Computed values

We ran GGA-PBEsol on Heusler HfPd$_{2}$Sn (Fm$\bar{3}$m, no. 225) and found that its E$_{form}$ is -0.74 eV per atom. When kesterite Cu$_{2}$ZnSnSe$_{4}$ (strained +1.5% in shear between [110] and [001]) is calculated with GGA-PBEsol (remark: without LO-TO splitting), the highest optical phonon frequency at Γ is 222 1/cm. Experimentally, unstrained Cu2ZnSnSe4 (I-4) has a highest zone-centre phonon of 236 cm⁻¹ (powder, Raman). We ran mBEEF on cubic HfRuIrAl (F$\bar{4}$3m, no. 216) and found that its volume per atom is 14.8 Å³ per atom. When Ag2TiCl6 (R-3) is calculated with GGA-PBEsol, the static dielectric constant κ is 21.5. When cubic Sr$_{3}$NF$_{3}$ (Pm$\bar{3}$m, no. 221) is calculated with r²SCAN, the hole effective mass (harmonic mean over directions) is 0.571 m₀. We ran MS2 on Cd2Hg2SeSTe2 (Pm) (remark: doubtful: it includes the strain energy of another functional's geometry) and found that its E$_{form}$ is -0.29 eV per atom. We ran HSE on orthorhombic TaZr$_{3}$ (Pmm2, no. 25) and found that its calculated electronic band gap is 0.00 eV. When CdZn2S2Se (I-4m2) (at 2 GPa) is calculated with HSEsol, the calculated min. direct gap is 2.380 eV. When orthorhombic ordered ZnS$_{0.75}$Se$_{0.25}$ (Pmn2$_{1}$, no. 31) is calculated with r²SCAN, the volume per atom is 20.3 Å³ per atom. We ran GGA-PBEsol on tetragonal VNi (P4/mmm, no. 123) and found that its electronic DOS in a window of about ±0.2 eV centered on the Fermi energy is 0.904 states/eV per atom, its mean Fermi velocity ⟨v$_{F}$⟩ is 3.706 10⁵ m/s, its Hill shear modulus is 90.22 GPa, its Young's modulus (Voigt–Reuss–Hill average) is 239.0 GPa, its second-order elastic constant C$_{11}$ is 405.9 GPa and its second-order elastic constant C$_{12}$ is 105.6 GPa. When monoclinic Sc$_{2}$AlN$_{3}$ (C2/m, no. 12) is calculated with r2SCAN+D3(BJ)-ATM, the E$_{form}$ is -1.91 eV per atom. We ran HSE on orthorhombic Cs$_{3}$TaS$_{2}$Se$_{2}$ (Fmm2, no. 42) (+1% (001) biaxial strain) and found that its calculated min. direct gap is 3.401 eV, its strain energy E$_{s}$ is 0.802 meV/atom and its mean in-plane stress σ$_{∥}$ (positive = tensile) is 0.311 GPa. When rhombohedral Ti$_{2}$NAs (R3m, no. 160) is calculated with vdW-DF3-opt1, the electronic DOS in a window of about ±0.2 eV centered on the Fermi energy is 0.222 states/eV per atom and the mean Fermi velocity ⟨v$_{F}$⟩ is 3.648 10⁵ m/s. When hexagonal ZrAuGe (P$\bar{6}$m2, no. 187) is calculated with r²SCAN, the calculated electronic band gap is 0.00 eV. We ran AM05 on orthorhombic MnPtNi$_{4}$ (Cmmm, no. 65) and found that its electronic DOS in a window of about ±0.2 eV centered on the Fermi energy is 1.138 states/eV per atom, its spin polarization near the Fermi level is -44.78 % and its largest local magnetic moment (spin contribution) is 3.352 μ_B. We ran PET-MAD-S 1.6 (machine-learned potential) on Sn2GeC5 (Pm) and found that its volume per atom is 15.3 Å³ per atom. When trigonal RhIr$_{2}$ (P$\bar{3}$m1, no. 164) is calculated with r²SCAN, the room-temperature resistivity is 5.2 uOhm cm. When trigonal W$_{2}$HfSi$_{2}$C$_{5}$ (P3m1, no. 156) is calculated with PET-MAD-S 1.6 (machine-learned potential), the E$_{form}$ is 0.17 eV per atom. We ran HSE on α-SrSiO3 (C2/c) (-0.8% biaxial strain in the (100) plane) and found that its calculated min. direct gap is 6.510 eV, its strain energy E$_{s}$ is 0.953 meV/atom and its mean in-plane stress σ$_{∥}$ (positive = tensile) is -1.288 GPa. We ran HSE on tetragonal Cd$_{4}$SrO$_{5}$ (I4/m, no. 87) and found that its calculated min. direct gap is 2.273 eV and its hole effective mass (harmonic mean over directions) is 1.278 m₀. When Cs2ZnI3Cl (Immm) is calculated with r²SCAN, the volumetric mass density is 4.307 g/cm³, the mean distance to the closest neighbouring atom is 3.033 angstrom, the cell length a is 5.324 angstrom, the lattice parameter b is 5.803 angstrom, the cell length c is 18.65 angstrom and the ⟨d⟩ from the Zn site to its 2 NNs is 2.662 angstrom. We ran GGA-PBEsol on In2BiSbS6 (Pmn21) and found that its bulk modulus is 36 GPa. We ran GGA-PBEsol on monoclinic TlPF$_{4}$ (C2, no. 5) and found that its E$_{form}$ is -2.11 eV per atom. When trigonal NbWC (P3m1, no. 156) is calculated with MS2 (remark: doubtful: it includes the strain energy of another functional's geometry), the E$_{form}$ is -0.28 eV per atom.